Calculated properties

crystal  space group  system  theory  remark  result  experiment
InAl₅N₅Sb  P3m1  -  GGA-PBEsol  -  mass density 4.569 g/cm^3; average nearest-neighbour interatomic distance 1.987 Å; lattice parameter a 3.168 Å; c 18.46 Å; Sb-site bond length averaged over the 3 nearest neighbours 3.075 Å  -
SnGeO₄  Cmmm  -1.5% [001] uniaxial strain  rigid-ion Morse (force field)  -  lowest optical phonon frequency at Γ (imaginary shown as negative) 180.8 cm^-1  -
SnCdO2  -  sheet  r²SCAN  doubtful  ionization potential (IP) 5.6 eV  -
NbOs₂Al  Fm3̄m  -  DFT-LDA  -  lowest optical phonon frequency at Γ (imaginary shown as negative) 190.8 cm^-1  -
Ga₂CO  P6̄m2  -  GGA-PBE  -  D(E) averaged from about 0.2 eV below to about 0.2 eV above EF 0.087 states/eV per atom  -
Ba₂ZrTiO₆  Fm3̄m  ε_biax = +1.6% in the (110) plane  GGA-PBEsol  without LO-TO splitting  highest optical phonon frequency at Γ 756 cm^-1  -
K₄CrPtF₁₂  R3̄m  ε_biax = +1% in the (0001) plane  HSEsol  -  magnetization M 0.1 μB/atom  -
CdZnSeTe  P3m1  -  Stillinger-Weber (force field)  -  atomic volume 28 Å³ per atom  -
Pb₃ZrF₁₀  Pmmm  -  GGA-PBE  -  CBM effective mass 0.47 mₑ  -
Sc6AlN7  Immm  -  GGA-PBE  -  atomic volume 11 Å³ per atom  -
HfZrSn2S8  Pm  -2% biaxial strain in the (001) plane  PBE+D3(BJ)  -  CBM effective mass 0.67 mₑ  -
TiO₂  P3₁21  -  rSCAN  -  atomic volume 20 Å³ per atom  TiO2 (P42/mnm): volume 10.41 Å³/atom (diffraction)
GaAl₃N₄  P4̄3m  ε_biax = -0.8% in the (001) plane  GGA-PBEsol  -  mass density 4.041 g/cm^3; average nearest-neighbour interatomic distance 1.897 Å; min. Al–1NN distance 1.890 Å; maximum first-shell bond length around aluminum 1.891 Å; strain along the (001) plane normal 0.862 %  -
NaCl-type AgCl  -  ε_biax = +1.6% in the (111) plane  GGA-PBE  -  calculated lowest direct band-gap energy E_dir 2.819 eV  unstrained AgCl (Fm-3m): smallest direct gap 5.1 eV (roughly, at an unstated temperature, from the absorption edge)
Zn2SSe  R3m  at 3 GPa  GGA-PBE  -  atomic volume 21 Å³ per atom  -
w-BN  -  -  MS2  -  atomic volume 6 Å³ per atom  BN (F-43m): volume 5.91 Å³/atom (diffraction)